monoclinic ordered W0.5Mo0.5O3 (Pm), nanosheet, 2-layer stack | rev-vdW-DF2 (remark: doubtful) | EA 8.4 eV
orthorhombic Si2GeO6 (C222) | PBE (remark: doubtful: the cell and its end members may not have kept one structure) | ΔH_mix relative to SiO2 (P6222) and GeO2 (P6222) 3.443 meV per atom
orthorhombic VTiO4(0 1 0) surface (Pmn2_1), 7.4 Å slab | MACE-MPA-0+D3(BJ) (machine-learned potential) | surface energy γ 0.9 J/m^2
cubic vanadium metal (Im-3m) | PBE | density of states N(E) averaged over approximately E_F ± 0.4 eV 1.632 states/eV per atom
trigonal GaInNAs(11-20) surface (P3m1), 5.6 Å slab | PBEsol | mean nearest-neighbor separation 2.074 Å | film thickness (nucleus to nucleus) 4.572 Å | shortest interatomic distance 1.845 Å
tetragonal ordered Mg0.5Zn0.5F2 (I4_1md) | PBEsol | computed electronic band gap 4.5 eV
monoclinic ordered Sn0.5Ge0.5S0.75Te0.25 (Pm) | PET-MAD-S 1.6 (machine-learned potential) (remark: doubtful: it includes the strain energy of another functional's geometry) | heat of formation -0.3 eV per atom
AlB3N4, nanosheet | MACE-MPA-0 (machine-learned potential) | heat of formation -1.0 eV per atom
orthorhombic lanthanum monoselenide (Immm) | PBE | cell volume per atom 28 Å³/atom; vs measured: LaSe (Fm-3m): volume 27.65 Å³/atom (diffraction)
triclinic ordered CaBe2As1.5P0.5 (P1), Si_As center (site 2 of 3), 1 of 15 replaced | PBE+D3 | computed widest DOS gap near the Fermi level E_F 0.492 eV | computed gap between the highest occupied and lowest unoccupied levels 0.000 eV
orthorhombic PbGeSSe(1 0 0) surface (Pmn2_1), 8.0 Å slab | MS2 | ionization potential (IP) 4.8 eV
Si3Ge2Sn (P3m1), (11-20) surface, 8.1 Å film, hydrogen-capped | PBEsol | surface energy referenced to the bulk and molecular H2 0.197 J/m^2